Computed values

At the r2SCANh level, LiCu15Mo8O32 (space group C2) shows a theoretical band-gap energy of 2.3 eV. According to r2SCAN, Sc2AuZn16 (space group R3m) has a theoretical band-gap energy of 0.0 eV. At the HSE06 level, Th2C2Te (space group C2/c, #15) shows a theoretical band-gap energy of 0.0 eV. According to r2SCAN, PuAl2Ge (space group P4/mmm) has a theoretical band-gap energy of 0.0 eV. At the HSE06 level, Sc3AlO6 (space group Ia-3, #206) shows a theoretical band-gap energy of 4.8 eV. At the HSE06 level, Ca2GaSe4 (space group P2_1/c, #14) shows a theoretical band-gap energy of 1.5 eV. According to an optimally tuned hybrid with spin-orbit coupling, AgMgCl3 (space group R-3) has a theoretical band-gap energy of 6.3 eV. At the an optimally tuned hybrid with spin-orbit coupling level, AgCd2InS4 (space group Cm, #8) shows a theoretical band-gap energy of 1.6 eV. According to HSE06, CuCdGaS3 (space group Cm, #8) has a theoretical band-gap energy of 1.4 eV. At the r2SCAN+rVV10 level, Bi3O2S3 (space group I4/mmm) shows a theoretical band-gap energy of 0.5 eV. At the DD-RSH-CAM with spin-orbit coupling level, Tl2CdTe2 (space group P21/c) shows a theoretical band-gap energy of 1.3 eV. At the optB86b-vdW level, SnTe (space group Pnma, #62) shows a theoretical band-gap energy of 0.0 eV. When SnTe (NaCl type, Fm-3m) is measured, the band gap is 0.3 eV. At the DD-r2SCANH with spin-orbit coupling level, Mg2HgCd2Se5 (space group I-4m2, #119) shows a theoretical band-gap energy of 1.9 eV. At the HSE06 level, Bi16O16(CO3)(SO3)7 (space group P1, #1) shows a theoretical band-gap energy of 3.6 eV. According to HSE06, NdCuS2 (space group P2_1/c, #14) (remark: 4f levels left out) has a theoretical band-gap energy of 2.1 eV. At the r2SCANh level, Mg16NS15 (space group Fmm2) shows a theoretical band-gap energy of 1.8 eV. According to HSE06, In2SnSe4 (space group Cc, #9) has a theoretical band-gap energy of 1.9 eV. According to HSE06, Ca2MgO3 (space group P-3m1, #164) has a theoretical band-gap energy of 5.7 eV. According to an optimally tuned hybrid with spin-orbit coupling, Ag2BeSiS4 (space group I-4, #82) has a theoretical band-gap energy of 3.9 eV. At the r2SCAN level, Mn3Pt (space group P6_3/mmc, #194) shows a theoretical band-gap energy of 0.0 eV. In experiments on Mn3Pt (cubic L1_2, Pm-3m), the band gap is 0 eV (metallic, no gap). At the r2SCAN+rVV10 level, Cs2AsCl5 (space group I4mm, #107) shows a theoretical band-gap energy of 3.3 eV. At the HSE06 level, Cu2SnSeS2 (space group Cc) shows a theoretical band-gap energy of 0.6 eV. According to DD-r2SCANH with spin-orbit coupling, Ba3V2O8 (space group R-3m) has a theoretical band-gap energy of 6.6 eV. Experiment gives it an optical gap of 4.0 eV (rhombohedral, fundamental absorption boundary, optical absorption). At the HSE06 level, RbGe3As3 (space group Pnma, #62) shows a theoretical band-gap energy of 1.5 eV. According to r2SCAN+U, olivine-type CaCoGeO4 has a theoretical band-gap energy of 3.0 eV. At the HSE06 level, Ag2ZrF7 (space group Cmcm, #63) shows a theoretical band-gap energy of 2.6 eV. At the HSE06 level, stannite-type Cu2HgGeS4 shows a theoretical band-gap energy of 1.2 eV. When Cu2HgGeS4 (high-temperature orthorhombic, Pmn21) is measured, the band gap is 1.6 eV. At the r2SCAN level, NbCuAl2 (space group P4/mmm) shows a theoretical band-gap energy of 0.0 eV. According to GW (G₀W₀@r2SCAN), SrGeSe2 (space group Pmc2_1, #26) (start: r²SCAN) has a theoretical band-gap energy of 1.3 eV. At the r2SCAN level, V5SiC2 (space group I4/mcm, #140) shows a theoretical band-gap energy of 0.0 eV. At the r2SCAN+rVV10 level, 1T-TaTe2 (space group P-3m1, #164) (no spin) shows a theoretical band-gap energy of 0.0 eV. In the lab, TaTe2 (C2/m) shows a band gap of 0 eV (metallic, no gap). According to r2SCANh, Sr8CrHf7N16 (space group C2/m, #12) has a theoretical band-gap energy of 0.0 eV.